Calculated properties

- Mn2FeNi (space group Pmm2): SG4 lowest q = 0 optical phonon frequency ν_opt (minus sign if imaginary) 146.7 cm^-1
- tetragonal NiHfSrAs2 (space group I-4m2): vdW-DF-cx cell volume per atom 21.1 Å3/atom
- trigonal Ga2Zn2LaSr (space group P-3m1): r²SCAN cell volume per atom 24.1 Å3/atom
- Ba3SnTe4 (space group Pm-3m): PET-OMAD-S (machine-learned potential) bulk elastic modulus 34 GPa
- Al3PSb2 (space group I-4m2), +0.5% biaxial strain in the (110) plane: r²SCANh calculated electronic band gap 1.60 eV
- monoclinic ZnPdMgBa (space group Cm): HSE12s calculated electronic band gap 0.00 eV
- monoclinic AlNaS2 (space group C2): GGA-PBEsol aggregate shear-wave velocity V_S 1.873 km/s, Debye temperature from elastic wave velocities 196.0 K
- tetragonal Au2SbCuIn2 (space group P-4m2): GGA-PBEsol bulk elastic modulus 86 GPa
- monoclinic NiCu2SiO4 (space group P2/m): HSE lattice parameter a 5.111 Å, lattice parameter b 2.816 Å, unit cell dimension c 5.908 Å, density 5.727 g/cm³, mean NN distance 1.831 Å, interaxial angle β in the conventional cell 108.6 degrees
- orthorhombic AgNa2RbS2 (space group Pnnm): GGA-PBEsol hole eff. mass (directional harmonic avg.) 1.721 m_e, Hill shear modulus 7.96 GPa, VRH Young's modulus 20.12 GPa, highest Gamma-point phonon wavenumber of the calculated cell 357.8 cm^-1, VRH Poisson's ratio 0.264, polycrystalline longitudinal elastic wave velocity v_l 2.848 km/s
- rhombohedral AlAuF6 (space group R-3), in the CuAlF6 lattice: r²SCAN (remark: doubtful: a missing or small moment may come from starting with too little spin, or none) calculated electronic band gap 0.00 eV
- tetragonal ZnAgAsO4 (space group I-4): r²SCAN lowest q = 0 optical phonon frequency ν_opt (minus sign if imaginary) 54.00 cm^-1
- hexagonal TaP2 (space group P6/mmm): HSE calculated electronic band gap 0.00 eV
- trigonal Zn3MgS3Te (space group P3m1): r²SCAN+rVV10 hole eff. mass (directional harmonic avg.) 0.328 m_e
- rhombohedral TlO3Cl (space group R3m): r²SCAN lattice parameter a 6.049 Å, density 5.588 g/cm³, mean NN distance 1.795 Å, mean Cl–neighbor distance (3 nearest neighbors) 1.498 Å [observed: a = 6.092, c = 8.093 Å (R3m), density 5.5 g/cm³ (trigonal)]
- α-Sr2VO4 (space group I4/mmm), +1% biaxial strain in the (001) plane: PET-OMat-S (machine-learned potential) (remark: without LO-TO splitting) ω_max(Γ) 591 cm^-1 [observed: unstrained Sr2VO4 (I4/mmm): highest zone-centre phonon 605 cm⁻¹ (polycrystal, 280 K, Lorentz fit to infrared reflectivity)]
- monoclinic YScLi2Se4 (space group P2/m): PET-MAD-S 1.6 (machine-learned potential) (remark: without LO-TO splitting) ω_max(Γ) 297 cm^-1
- Rh2As2SeS (space group P21): r²SCAN conduction-band effective mass 0.50 m_e
- monoclinic TiPb2F8 (space group C2/m): LDA calculated electronic band gap 2.84 eV
- orthorhombic ScNaH4 (space group Cmcm): GAM formation enthalpy 0.00 eV per atom
- MgSe (space group R3m), -1.6% uniaxial strain along [1-100]: GGA-PBEsol strain-induced change in total energy 0.875 meV atom⁻¹, uniaxial normal stress (compression negative) -0.645 GPa
- ramsdellite TiO2 (space group Pnma), at 5 GPa: GGA-PBEsol cell volume per atom 10.6 Å3/atom [observed: TiO2 (Pnma) at ambient pressure: volume 11.43 Å³/atom (diffraction)]
- tetragonal ordered In0.25Al0.75P (space group P-4m2), at p = 1 GPa: PBE0-1/3 calculated direct band gap 3.377 eV
- V2Al (space group Cmcm), +1% biaxial strain in the (010) plane: HISS cell volume per atom 13.6 Å3/atom
- cubic Cu2LiGe (space group Fm-3m): AM05 electronic DOS in a window of about ±0.2 eV centered on the Fermi energy 0.229 states/eV per atom, Fermi velocity averaged over the Fermi surface 10.87 10⁵ m/s
- rhombohedral BAlPSb (space group R3m): r²SCAN density 4.046 g/cm³, mean NN distance 2.157 Å, lattice parameter a 3.785 Å, unit cell dimension c 18.91 Å, B-site bond length averaged over the 4 nearest neighbours 2.237 Å
- TiRhAg2 (space group I4/mmm): HSE (remark: without LO-TO splitting) ω_max(Γ) 234 cm^-1
- Zr3Te4 (space group R-3m): optB86b-vdW calculated electronic band gap 0.00 eV
- orthorhombic OsMn2Si (space group Pmmm), ε_biax = +2.4% in the (100) plane: PBEsol+DMFT highest long-lived on-site d-electron moment in the paramagnetic (PM) phase 2.677 μ_B, largest instantaneous d-electron local moment 3.029 μ_B
- MoSi2-type PdZr2: HSE electronic DOS in a window of about ±0.2 eV centered on the Fermi energy 0.469 states/eV per atom, Fermi velocity averaged over the Fermi surface 6.212 10⁵ m/s
- trigonal Al2Zn2CaBa (space group P-3m1): HSEsol (remark: without LO-TO splitting) ω_max(Γ) 273 cm^-1
- TeOBr2I2 (space group C2/m), on the lattice of WOBr2I2: r²SCAN+rVV10 (remark: without LO-TO splitting) ω_max(Γ) 756 cm^-1